Computed values

## B1 hafnium mononitride
CHGNet 0.3.0 (machine-learned potential) results
volume: 12 Å³/atom
measured: volume = 11.53 Å³/atom (diffraction)

## tin (Fd-3m, No. 227), pressurized to 8 GPa
GGA-PBEsol results
G_VRH: 24.41 GPa
isotropic Young's modulus in the Voigt–Reuss–Hill (VRH) scheme: 66.37 GPa
elastic constant C11: 99.91 GPa
elastic constant C12: 68.36 GPa
elastic constant C44: 32.70 GPa
measured: Sn (Fd-3m) at ambient pressure: C12 = 29.3 GPa (inelastic neutron scattering), C44 = 32 GPa (inelastic neutron scattering data); Sn (gray tin, Fd-3m) at ambient pressure: C11 = 69 GPa (300 K); Sn (tetragonal, I41/amd) at ambient pressure: Young's modulus = 49.9 GPa; Sn (β, I41/amd) at ambient pressure: shear modulus = 18 GPa

## YAlN2 (R-3m)
GGA-PBE results
volume: 12 Å³/atom

## Co-Cd compound Co3Cd4 (C2/m, No. 12)
r²SCAN results
density of states at the Fermi level: 0.373 states/eV per atom
spin polarization around the Fermi energy: -9.61 %
maximum spin magnetic moment on a single atom: 1.816 μB

## Sc3GaN4 (scandium gallium nitride) (P21/m, No. 11)
r²SCAN results
calculated density: 4.925 g/cm3
average distance from each atom to its closest neighbor: 2.195 Å
cell parameter a: 5.452 Å
cell parameter along the b axis: 3.143 Å
c lattice constant: 10.38 Å
interaxial angle β in the conventional cell: 98.99 degrees

## Ge2 Mo1 Nb1 Si2 (Pm, No. 6), ε_biax = +1.5% in the (001) plane
r²SCAN results
volume: 16 Å³/atom

## CdZn2O3 (cadmium zinc oxide) (I-4m2, No. 119)
PET-MAD-S 1.6+D3(BJ) (machine-learned potential) results
volume: 13 Å³/atom

## B7 N8 Sb1 (P-6m2, No. 187)
r2SCAN+SOC results
near-Fermi-level density of states (DOS, window half-width ≈ 0.4 eV): 0.107 states/eV per atom

## hafnium titanate (Pc, No. 7), +1.5% uniaxial strain parallel to [001]
r²SCAN results
volume: 11 Å³/atom

## Al1 As2 B1 (C2/m, No. 12)
rev-vdW-DF2 results
calculated density: 4.226 g/cm3
average distance from each atom to its closest neighbor: 2.104 Å
cell parameter a: 12.58 Å
cell parameter along the b axis: 3.633 Å
c lattice constant: 6.537 Å
interaxial angle β in the conventional cell: 99.21 degrees

## Br1 O3, ultrathin sheet
vdW-DF-C09 results
valence band maximum below the vacuum level: 8.1 eV

## Ge3 N8 Si3 (C2, No. 5), ε_biax = -1% in the (010) plane
GGA-PBEsol results
strain energy: 1.988 meV/atom
average in-plane stress (σxx + σyy)/2 (tensile > 0): -2.977 GPa